Calculated properties

Q: What does PBE give for orthorhombic YRe₂SiC in Cmcm (at 2 GPa)?
A: The lattice parameter a is 3.930 Å, the b-axis length is 10.87 Å, the unit-cell edge length c is 7.260 Å, the theoretical density is 10.74 g/cm3, the mean NN distance is 2.200 Å and the minimum first-shell coordination distance d_min of Y is 2.714 Å.

Task: estimate the r2SCAN result for rock-salt cesium fluoride.
Answer: lattice parameter a 6.014 Å, theoretical density 4.639 g/cm3 and mean NN distance 3.007 Å
In the lab, it shows a = 6.02 Å (NaCl structure, 293 K) and a density of 4.64 g/cm³ (single crystal).

Q: What does PBEsol give for Cu2ZnSnSe4 in I-42m (-2.4% biaxial strain in the (110) plane)?
A: The lattice parameter a is 5.662 Å, the unit-cell edge length c is 11.06 Å, the theoretical density is 5.881 g/cm3, the mean NN distance is 2.399 Å, the minimum first-shell coordination distance d_min of Se is 2.365 Å and the maximum distance from Se to its first-shell neighbors is 2.583 Å.
When unstrained Cu2ZnSnSe4 (stannite, I-42m) is measured, a = 5.681, c = 11.34 Å (300 K) and the density is 5.67 g/cm³ (298 K).

Q: What does rev-vdW-DF2 give for trigonal Ge₂SbGaTe₅ in P3m1 (at 2 GPa)?
A: The lattice parameter a is 4.145 Å, the unit-cell edge length c is 16.39 Å, the theoretical density is 6.637 g/cm3, the mean NN distance is 2.902 Å, the minimum first-shell coordination distance d_min of Ge is 2.910 Å and the maximum distance from Ge to its first-shell neighbors is 2.952 Å.

Q: What does PBE give for K2CO3 in P63/mmc (-3% uniaxial strain along [0001])?
A: The lattice parameter a is 5.826 Å, the unit-cell edge length c is 6.921 Å, the theoretical density is 2.256 g/cm3, the mean NN distance is 1.807 Å, the minimum first-shell coordination distance d_min of K is 2.689 Å and the maximum distance from K to its first-shell neighbors is 2.937 Å.
As measured, unstrained K2CO3 (monoclinic, P21/c) has a density of 2.428 g/cm³ (292 K). As measured, unstrained K2CO3 (α, P63/mmc) has a = 5.7, c = 7.31 Å (823 K).

Task: estimate the LDA result for tetragonal GeSb₂Se₄ in I4̄m2 (at 4 GPa).
Answer: lattice parameter a 5.510 Å, unit-cell edge length c 10.80 Å, theoretical density 6.401 g/cm3, mean NN distance 2.707 Å, minimum first-shell coordination distance d_min of Se 2.641 Å and maximum distance from Se to its first-shell neighbors 2.812 Å

Q: What does PBE give for Ti4MoN5 in R-3m (-1% biaxial strain in the (0001) plane)?
A: The lattice parameter a is 2.966 Å, the unit-cell edge length c is 37.70 Å, the theoretical density is 6.199 g/cm3, the mean NN distance is 2.113 Å, the minimum first-shell coordination distance d_min of Ti is 2.095 Å and the maximum distance from Ti to its first-shell neighbors is 2.121 Å.

Task: estimate the PBEsol result for Cd2Zn3S5 in R3m (+3.6% biaxial strain in the (0001) plane).
Answer: lattice parameter a 4.047 Å, unit-cell edge length c 47.27 Å, theoretical density 4.320 g/cm3, mean NN distance 2.379 Å, minimum first-shell coordination distance d_min of S 2.318 Å and maximum distance from S to its first-shell neighbors 2.527 Å

Q: What does r2SCAN give for trigonal Ta₃Nb₂VN₆ in P3 (biaxial ε_∥ = -1.2%, (0001) plane)?
A: The lattice parameter a is 5.109 Å, the unit-cell edge length c is 5.762 Å, the theoretical density is 11.01 g/cm3, the mean NN distance is 2.054 Å, the minimum first-shell coordination distance d_min of Nb is 2.026 Å and the maximum distance from Nb to its first-shell neighbors is 2.139 Å.

Q: What does PBE give for trigonal InGaN₂ in P3m1 (uniaxial strain ∥ [11̄00]: +2.4%)?
A: The lattice parameter a is 3.453 Å, the unit-cell edge length c is 11.07 Å, the theoretical density is 6.273 g/cm3, the mean NN distance is 2.037 Å, the minimum first-shell coordination distance d_min of Ga is 1.950 Å and the maximum distance from Ga to its first-shell neighbors is 2.084 Å.

Task: estimate the PBE result for sulvanite-type Cu3TaSe4 in P-43m (-1.5% uniaxial strain along [111]).
Answer: lattice parameter a 5.708 Å, theoretical density 6.140 g/cm3, mean NN distance 2.459 Å, minimum first-shell coordination distance d_min of Ta 2.460 Å and maximum distance from Ta to its first-shell neighbors 2.461 Å
When unstrained Cu3TaSe4 (P-43m) is measured, a = 5.661 Å (single crystal, 298 K, single-crystal X-ray diffraction).

Q: What does PBEsol give for rhombohedral Al₂PAs in R3m (biaxial ε_∥ = +1.2%, (0001) plane)?
A: The lattice parameter a is 3.989 Å, the unit-cell edge length c is 19.19 Å, the theoretical density is 3.012 g/cm3, the mean NN distance is 2.403 Å, the minimum first-shell coordination distance d_min of P is 2.372 Å and the maximum distance from P to its first-shell neighbors is 2.416 Å.